Simulation summary

With PET-OMat-S (machine-learned potential), we obtain for zinc-blende AlAs (+1.5% biaxial strain parallel to (001)) an isotropic average of the lattice thermal conductivity tensor at 300 K of 71.85 W/m-K, a lattice thermal conductivity perpendicular to the c axis at 300 K of 72.93 W/m-K, a c-axis component of the lattice thermal conductivity tensor at 300 K of 69.70 W/m-K and a Tr(κ<sub>L</sub>)/3 at 300 K with zero isotopic mass variance of 71.85 W/m-K. In experiments on unstrained AlAs (F-43m), the thermal conductivity is 84 W/(m K) (bulk, approximate value). In experiments on unstrained AlAs (zincblende, F-43m), the thermal conductivity is 0.8 W/(cm K). With r2SCAN+SOC, we obtain for PbGeTe4 (space group I422) (remark: doubtful: it includes the strain energy of another functional's geometry) an E<sub>mix</sub> (ref. PbTe<sub>2</sub> and GeTe<sub>2</sub>, both I4/mcm) of 28.37 meV/atom. Calculations on YSc<sub>2</sub>In<sub>2</sub>N<sub>5</sub> (space group I4/mmm) with PBEsol yield a softest optical mode frequency at q = 0 (negative if unstable) of 91.58 1/cm. Calculations on BNbO<sub>4</sub> (space group F-43m) (+1% biaxial strain parallel to (001)) with HSEsol yield a theoretical band-gap energy of 5.94 eV. With MS-B86bl, we obtain for tetragonal NiPtLa2N (space group P4/mmm, No. 123) a mean atomic volume of 19.6 Å3/atom. With r²SCAN, we obtain for AgInGeTe<sub>2</sub>S<sub>2</sub> (space group C2) (remark: doubtful) an average electron effective mass of 0.52 m0. With MS2, we obtain for Ga<sub>2</sub>AlBN<sub>4</sub> (space group P-42m) (-0.75% biaxial strain parallel to (001)) a theoretical band-gap energy of 2.88 eV. With r²SCAN, we obtain for K<sub>2</sub>MgZn<sub>2</sub>Se<sub>4</sub> (space group C2/m) a highest Γ-point phonon frequency of the simulation cell of 279.5 1/cm. Calculations on InGa5P3Sb3 (space group P3m1) (at 3 GPa) with r²SCAN yield a mean atomic volume of 24.2 Å3/atom. With LDA, we obtain for Sc<sub>4</sub>Te<sub>3</sub> (space group R-3m) (remark: doubtful: it includes the strain energy of another functional's geometry) a ΔH<sub>f</sub> of -0.94 eV per atom. Calculations on GeNi3Si2 (space group P4mm) with PBEsol yield a ΔH<sub>f</sub> of -0.28 eV per atom. Calculations on MgCu2HfTe4 (space group I-42m) with r²SCAN yield a mean atomic volume of 29.9 Å3/atom. With r2SCAN+rVV10, we obtain for GeSeSO<sub>8</sub> (space group Cm) a mean atomic volume of 12.9 Å3/atom. Calculations on W<sub>3</sub>Mo (space group Pm-3n) with r²SCAN yield a theoretical band-gap energy of 0.00 eV. With r2SCAN+SOC, we obtain for W<sub>4</sub>Rh (space group I4/m) a ΔH<sub>f</sub> of 0.17 eV per atom. Calculations on V<sub>2</sub>Ni (space group Fmmm) (+2% biaxial strain parallel to (010)) with HSE06 (remark: without LO-TO splitting) yield a highest phonon wavenumber at q = 0 (without LO–TO splitting) of 296 1/cm. With HSE06, we obtain for In<sub>2</sub>PSb (space group I-42d) a ΔH<sub>f</sub> of -0.26 eV per atom. With r2SCAN+rVV10, we obtain for AlGaSb2 (space group P-4m2) an E<sub>mix</sub> (ref. GaSb and AlSb, both F-43m) of 4.439 meV/atom. With PET-MAD-S 1.6 (machine-learned potential), we obtain for K<sub>2</sub>AgYI<sub>6</sub> (space group R3) a mean atomic volume of 41.6 Å3/atom. With r²SCAN, we obtain for CsK2TeH (space group P4/mmm) a unit-cell parameter a of 5.518 Å, a lattice constant c of 5.727 Å, a density of 3.235 g/cm3, a nearest-neighbor distance averaged over all atoms of 3.009 Å and an average distance between Cs and its 2 nearest neighbours of 2.864 Å. Calculations on BaBiO<sub>2</sub>I (space group I4mm) (+2.25% [100]/[001] shear strain) with r2SCAN-L yield a theoretical band-gap energy of 2.12 eV. Calculations on CaO (space group P63/mmc) with r²SCAN yield a mean atomic volume of 13.7 Å3/atom. Measurements on CaO (Fm-3m) find a volume of 13.91 Å³/atom (diffraction). Calculations on PtCoO<sub>2</sub> delafossite (+1.5% biaxial strain parallel to (10-10)) with r2SCAN+SOC yield a mean atomic volume of 10.4 Å3/atom. Calculations on InAl<sub>2</sub>P<sub>2</sub>Sb (space group I-4m2) with LDA yield an elastic stiffness coefficient c<sub>13</sub> of 52.89 GPa, an elastic stiffness coefficient c<sub>33</sub> of 103.7 GPa, an elastic stiffness coefficient c<sub>44</sub> of 48.20 GPa, a Poisson's ratio ν<sub>H</sub> in the Hill approximation of 0.272, a hardness (Vickers, empirical estimate) of 5.701 GPa and a longitudinal wave speed c<sub>L</sub> in a polycrystal of 5.468 km s⁻¹. Calculations on BaSn<sub>2</sub>O<sub>3</sub> (space group C2/c) (+0.75% [001]/[010] shear strain) with HSE06 yield a theoretical band-gap energy of 1.72 eV. Calculations on Y2C electride (space group R-3m) with r2SCAN+SOC yield a ΔH<sub>f</sub> of -0.47 eV per atom. With r²SCAN, we obtain for Sc<sub>2</sub>O<sub>2</sub>Se (space group P-3m1) (-2% axial strain in the [0001] direction) (remark: without LO-TO splitting) a highest phonon wavenumber at q = 0 (without LO–TO splitting) of 520 1/cm. With HSE06, we obtain for Be<sub>2</sub>SnSiP<sub>4</sub> (space group I-4) (+1% biaxial strain parallel to (001)) a theoretical band-gap energy of 1.71 eV. With MACE-MPA-0 (machine-learned potential), we obtain for TiMo<sub>2</sub>Mn (space group F-43m) a ΔH<sub>f</sub> of -0.13 eV per atom. With PBEsol, we obtain for FeSi-type CoSi (+2.4% axial strain in the [110] direction) (remark: without LO-TO splitting) a highest phonon wavenumber at q = 0 (without LO–TO splitting) of 438 1/cm. In experiments on unstrained CoSi (P213), the highest zone-centre phonon is 420 cm⁻¹ (single crystal, infrared reflectivity). With revPBE0, we obtain for Hf<sub>2</sub>Pt<sub>2</sub>TlSb (space group I-42d) a theoretical band-gap energy of 1.70 eV. With r²SCAN, we obtain for B<sub>4</sub>N<sub>3</sub>As (space group P3m1) (+1.2% biaxial strain parallel to (0001)) an ε<sub>zz</sub> (z normal to the (0001) plane) of -0.686 %.